First-principles data

orthorhombic tungsten diphosphide in Cmc21, #36, under biaxial strain of -2% in the (001) plane / HSE06 hybrid DFT / average volume per atom: 14.2 Å³ per atom; vs expt.: unstrained WP2 (Cmc21): volume 14.64 Å³/atom (diffraction)
trigonal BiSbSSe2 in P3m1, #156 / HSE06+D3(BJ) / calculated smallest direct gap: 0.437 eV / direction-averaged hole mass m_h (harmonic mean): 0.188 m_e
HgBe3S3Se in R3m, +2% uniaxial strain along [11-20] / PET-MAD-S 1.6+D3(BJ) (machine-learned potential) / strain energy: 2.089 meV/atom / uniaxial stress (+ tensile, − compressive): 1.949 GPa
rhombohedral ordered Mg0.5Zn0.5S in R3m, #160 / LAK / calculated smallest direct gap: 3.495 eV
tetragonal vanadium diantimonide in I4/mcm, #140, under biaxial strain of -3% in the (110) plane / r²SCAN+D3(BJ) / calculated bandgap: 0.00 eV
orthorhombic ordered BaMg0.5Cd1.5Ge2 in C222, #21, under biaxial strain of +0.5% in the (001) plane / r2SCAN meta-GGA / strain energy: 0.383 meV/atom / average in-plane stress (tensile positive): 0.425 GPa
NbPt in P2/m, on the lattice of NbCu / HISS / electronic DOS in a window of about ±0.2 eV centered on the Fermi energy: 0.324 states/eV per atom
cubic intermetallic Mo6AgNi in Pm-3, #200 / MACE-MPA-0 (machine-learned potential) / bulk modulus: 281 GPa
BaLuAgSe3 in Cmcm / HSE06 hybrid DFT (remark: without LO-TO splitting) / highest Γ-point phonon frequency: 181 cm-1
monoclinic YInGaAlN4 in Pm, #6 / HISS / bulk modulus: 161 GPa
La3YAs4 in Cmmm / r2SCAN meta-GGA / average volume per atom: 28.5 Å³ per atom
tetragonal lanthanum yttrium vanadium oxide (LaYV2O8) in I-4, #82, under biaxial strain of -2% in the (100) plane / DFT (PBEsol) / calculated bandgap: 2.75 eV
orthorhombic ordered Hg0.25Mg0.75Te in Amm2, #38, +2% [001] uniaxial strain, lateral dimensions fixed / DFT (PBEsol) / lowest Γ-point phonon frequency excluding acoustic modes (imaginary reported as negative): 24.45 cm-1
tetragonal calcium iridium silver nitride (Ca2IrAgN) in P4/mmm, #123 / r2SCAN meta-GGA / unit-cell edge length a: 5.054 Å / c lattice constant: 3.766 Å / density: 6.806 g/cm^3 / mean nearest-neighbour (NN) spacing: 2.394 Å / average distance between Ca and its 2 nearest neighbours: 2.527 Å
trigonal barium hafnium vanadium oxide (BaHfV2O8) in P-3m1, #164, under biaxial strain of -1% in the (10-10) plane / r2SCAN meta-GGA / strain energy: 1.134 meV/atom / average in-plane stress (tensile positive): -1.106 GPa
tetragonal potassium calcium magnesium arsenide (K2CaMgAs2) in P-4m2, #115 / DFT (PBEsol) (remark: doubtful) / direction-averaged hole mass m_h (harmonic mean): 2.118 m_e
rhombohedral RbNCO in R3m, #160 / DFT-LDA / calculated bandgap: 4.15 eV
cubic chromium silver telluride (CrAg3Te4) in P-43m, #215 / DFT (PBEsol) / elastic stiffness c44: 4.34 GPa / largest atomic spin magnetic moment: 1.863 μB / ν (Hill average): 0.368 / speed of sound (longitudinal, polycrystalline): 2.149 km s⁻¹ / aggregate shear-wave velocity V_S: 0.981 km s⁻¹ / θ_D^el: 104.1 K
monoclinic HfVSe2Te2 in P2/m, #10 / HSE06+D3(BJ) (remark: without LO-TO splitting) / highest Γ-point phonon frequency: 262 cm-1
monoclinic Bi2AlO4F in C2/m, #12 / DFT (PBEsol) / static relative permittivity: 33.5
K2LiYI6 in R3 / r2SCAN meta-GGA / calculated smallest direct gap: 3.778 eV
LaAl2LuO6 in P3m1 / r²SCAN+D3(BJ) / formation enthalpy: -3.14 eV per atom
orthorhombic ordered Sn0.5Ge0.5O2 in Pmn21, #31 / r²SCAN+rVV10 / calculated bandgap: 1.81 eV
K2PbSnP2 in P3m1 / PET-OMat-S (machine-learned potential) (remark: without LO-TO splitting) / highest Γ-point phonon frequency: 291 cm-1